We ran DFT (PBE) on hexagonal LuHf2Zr [#187] (remark: doubtful: it includes the strain energy of another functional's geometry) and found that its heat of formation is 0.00 eV/atom.
When a sheet of monoclinic GaTe [C2/m] (1 layer) is calculated with PET-OMAD-S+D3(BJ) (machine-learned potential), the heat of formation is -0.14 eV/atom.
When a freestanding sheet of rhombohedral GeBi2S2Te2 [#160] (1 layer) is calculated with DFT-LDA (remark: doubtful: it includes the strain energy of another functional's geometry), the heat of formation is -0.23 eV/atom.
When Zr2Sn2S5Se3 [Pm] is calculated with PBE+D3(BJ), the heat of formation is -0.96 eV/atom.
Experimentally, Bi2Se3 (R-3m) has a formation enthalpy of -139 kJ/mol, or -0.289 eV per atom (at 298 K, by electromotive force measurements). We ran PBE+D3(BJ) on rhombohedral Bi2Se3 [R-3m] and found that its heat of formation is -0.40 eV/atom.
When monoclinic MnFe2Ni3 [#10] is calculated with PET-OMat-S (machine-learned potential), the heat of formation is -0.04 eV/atom.
We ran DFT-LDA on orthorhombic In2GaAl2Sb5 [#44] (remark: doubtful: it includes the strain energy of another functional's geometry) and found that its heat of formation is -0.12 eV/atom.
We ran r2SCAN+SOC on Li4AgAuF10 [Amm2] (remark: doubtful: it includes the strain energy of another functional's geometry) and found that its heat of formation is -2.12 eV/atom.
We ran DFT-LDA on tetragonal ordered Mo0.5W0.5Se3 [#103] (remark: doubtful: it includes the strain energy of another functional's geometry) and found that its heat of formation is -0.08 eV/atom.
We ran DFT-LDA on tetragonal HfGeSn2O8 [#119] (remark: doubtful: it includes the strain energy of another functional's geometry) and found that its heat of formation is -2.09 eV/atom.
We ran DFT (PBE) on orthorhombic RbCdHg3As3 [#25] and found that its heat of formation is -0.04 eV/atom.
We ran PET-OMat-S (machine-learned potential) on orthorhombic Zr3TiGe4Si4 [#21] and found that its heat of formation is -0.51 eV/atom.
When a freestanding sheet of C4As3PTe2 is calculated with DFT (PBEsol), the heat of formation is 0.81 eV/atom.
We ran DFT (PBEsol) on monoclinic Ag5HgSn2 [#6] and found that its heat of formation is -0.02 eV/atom.
In experiments on TiN (Fm-3m), the formation enthalpy is -80.5 kcal/mol (face-centred cubic). When rock-salt TiN [#225] is calculated with DFT-LDA, the heat of formation is -2.19 eV/atom.
When monoclinic Ru2GaP [#4] is calculated with DFT (PBEsol), the heat of formation is -0.46 eV/atom.
We ran PET-OMAD-S (machine-learned potential) on monoclinic SnGeSb2Te5 [#8] and found that its heat of formation is -0.11 eV/atom.
We ran PBE+D3(BJ) on monoclinic VSnS2Se2 [#12] and found that its heat of formation is -0.53 eV/atom.
When cubic ordered CaTe0.75Se0.25 [#221] is calculated with DFT (PBEsol), the heat of formation is -1.72 eV/atom.
When tetragonal AlIn2Ga5As8 [#119] is calculated with PET-MAD-S 1.6 (machine-learned potential), the heat of formation is -0.43 eV/atom.
We ran PET-OMat-S (machine-learned potential) on Zr2CS MAX phase [P63/mmc] and found that its heat of formation is -1.40 eV/atom.
We ran revTPSS on trirutile-type MgTa2O6 (remark: doubtful: it includes the strain energy of another functional's geometry) and found that its heat of formation is -2.81 eV/atom.
When triclinic Pb2BiSb3O6S6 [#1] is calculated with DFT (r2SCAN), the heat of formation is -0.76 eV/atom.
When a sheet of Sn2SiGeS8 is calculated with PBEsol+D3(BJ), the heat of formation is -0.50 eV/atom.
When a freestanding sheet of rhombohedral MoSTe [#160] (1 layer) is calculated with DFT-LDA (remark: doubtful: it includes the strain energy of another functional's geometry), the heat of formation is -0.51 eV/atom.
When SnO2 (P42/mnm) is measured, the formation enthalpy is -577.6 kJ/mol, or -1.995 eV/atom (298 K). When columbite-type SnO2 is calculated with DFT (PBEsol), the heat of formation is -1.76 eV/atom.
When orthorhombic Al7GaP2As6 [#44] is calculated with DFT (PBEsol), the heat of formation is -0.44 eV/atom.
We ran DFT (PBEsol) on rhombohedral Pb6SnS7 [#166] (remark: doubtful: it includes the strain energy of another functional's geometry) and found that its heat of formation is -0.63 eV/atom.
When rhombohedral TiBiRu2O6 [#146] is calculated with DFT (PBE) (remark: doubtful: it includes the strain energy of another functional's geometry), the heat of formation is -1.28 eV/atom.
We ran AM05 on monoclinic Sn3Ge8Si3 [#8] (remark: doubtful: it includes the strain energy of another functional's geometry) and found that its heat of formation is 0.08 eV/atom.
We ran PET-OMAD-S+D3(BJ) (machine-learned potential) on monoclinic ordered Hf0.8Zr0.2Se2 [#12] and found that its heat of formation is -1.31 eV/atom.
When CsRbPdBr5Cl [Imm2] is calculated with DFT (r2SCAN), the heat of formation is -1.31 eV/atom.